At the r2SCAN level, the FeNiP(2 1 1) surface [P4/nmm] shows a surface energy per unit area of 1.60 J m-2.
According to r2SCAN+rVV10, MgSiTe3 [R-3] has a density of 5.02 g/cc, a signed distance to the hull of all other phases (positive above) of 102 meV atom⁻¹, a cohesive energy of 3.20 eV atom⁻¹ and a DOS at the Fermi level of 0.88 per eV per atom.
At the r2SCAN+rVV10 level, the NaBiTe2(2 2 1) surface [C2/c] shows a surface energy per unit area of 0.33 J m-2.
At the HSE06 level, BaTa2O6 [P-31m] shows a calculated Eg of 5.96 eV. Measurements on BaTa2O6 (orthorhombic) find a band gap of 4.1 eV.
According to r2SCAN, NdTaO4 [I-4] has a formation enthalpy of -3.39 eV atom⁻¹.
According to HSE06, RbSr2CmSn12O16 [P3] has a calculated Eg of 2.49 eV.
According to r2SCAN, pyrochlore Gd2Zr2O7 has an incompressibility of 177 GPa. In the lab, Gd2Zr2O7 (Fd-3m) shows a bulk modulus of 174 GPa (ultrasonic pulse-echo).
At the r2SCAN level, Fe3Al4 [C2/m] shows an incompressibility of 132 GPa.